Simulation summary

Crystal & Space group & System & Theory & Remark & Result & measured \\
\hline
PtIrGeSi & Pmn2$_1$ & ε_[010] = +2%, uniaxial & DFT-PBEsol & - & longest distance from Pt to its first shell of neighbours 2.986 Å; mean transverse strain -0.664 % & - \\
InAl$_2$As$_3$ & P3m1 & ε_[0001] = +0.8%, uniaxial & GFN1-xTB (tight binding) & without LO-TO splitting & highest zone-center phonon frequency 349 cm⁻¹ & - \\
gold(I) iodide (AuI) & P4$_2$/ncm & under biaxial strain of +3% in the (001) plane & DFT (LDA) & - & volume 30.5 Å³ per atom & unstrained AuI (P42/ncm): volume 32.48 Å³/atom (diffraction) \\
HfTi$_2$N$_3$ & P-3m1 & - & optB88-vdW & - & calculated band gap 0.00 eV & - \\
RuNiGeSi & Pm & - & DFT-PBE & - & formation energy -0.34 eV per atom & - \\
HfSn$_3$S$_2$Se$_6$ & P3m1 & under biaxial strain of -0.8% in the (0001) plane & DFT (LDA) & - & mean electron effective mass 0.44 electron masses & - \\
rock-salt rubidium bromide & - & under biaxial strain of +1% in the (001) plane & SevenNet-l3i5 (machine-learned potential) & - & energy relative to the unstrained cell 0.736 meV/atom; mean in-plane stress, positive in tension 0.262 GPa & - \\
BaSrHfTiO$_6$ & Pmmm & under biaxial strain of -2% in the (100) plane & DFT-r2SCAN & - & energy relative to the unstrained cell 13.76 meV/atom; mean in-plane stress, positive in tension -8.657 GPa & - \\
Ni$_4$SiGe & P-6m2 & - & DFT-PBEsol & - & density of states within about 0.2 eV of the Fermi level 0.575 states/eV per atom & - \\
3R-MoSSe & R3m & -3% biaxial strain parallel to (0001), zero out-of-plane strain & GFN1-xTB (tight binding) & doubtful: it relaxed to a cell whose proportions differ from the given one's by over 8% & calculated smallest direct gap 1.672 eV & - \\
BiSbSeTe$_2$ & P2$_1$/m & under biaxial strain of +1.6% in the (010) plane & SevenNet-0+D3(BJ) (machine-learned potential) & - & energy relative to the unstrained cell 2.721 meV/atom; mean in-plane stress, positive in tension 0.831 GPa & - \\
Ba$_3$HfTi$_2$O$_9$ & P4/mmm & ε_[001] = +2%, uniaxial & optB88-vdW & - & hole mass (harmonic mean over directions) 1.380 m_e & - \\
ScPb$_2$SbO$_6$ & Fm-3m & - & DFT (LDA) & - & mean electron effective mass 0.30 electron masses & - \\
Li2PdO2 & Immm & +1% biaxial strain in the (100) plane & DFT-PBE & - & longest distance from O to its first shell of neighbours 2.063 Å; strain normal to the (100) plane -0.503 % & - \\
HfTi3O8 & C2/m & +1.6% uniaxial strain along [001] & DFT-PBE & - & calculated band gap 1.95 eV & - \\
α-tin monoselenide & - & - & DFT (LDA) & - & bulk modulus 46 GPa & bulk modulus 31.1 GPa (alpha-SnSe, GeS type, orthorhombic Pnma, synchrotron powder XRD in DAC) \\
Ga$_4$InN$_5$ & R-3m & - & DFT-PBE & - & mean electron effective mass 0.23 electron masses & - \\
Al$_2$TaNbO$_8$ & Cm & - & SevenNet-l3i5 (machine-learned potential) & - & volume 12.2 Å³ per atom & - \\
CsKI$_2$ & P-3m1 & - & DFT-PBE & - & elastic Debye temperature 101.9 K & - \\
Ti$_4$W$_3$IrSi$_8$ & Pm & ε_[010] = +1%, uniaxial & DFT-PBEsol & - & longest distance from Ir to its first shell of neighbours 2.603 Å; mean transverse strain -0.368 % & - \\
Ni$_4$HgGe & P-6m2 & - & LAK & - & calculated band gap 0.00 eV & - \\
Co$_2$AgAu & P-6m2 & ε_[1-100] = +0.75%, uniaxial & DFT-r2SCAN & - & calculated band gap 0.00 eV & - \\
GaAlP$_2$ & P3m1 & under 10 GPa & MACE-MPA-0 (machine-learned potential) & - & volume 19.1 Å³ per atom & - \\
SnSeTe & P3m1 & - & PBE+D3(BJ) & - & volume 27.2 Å³ per atom & - \\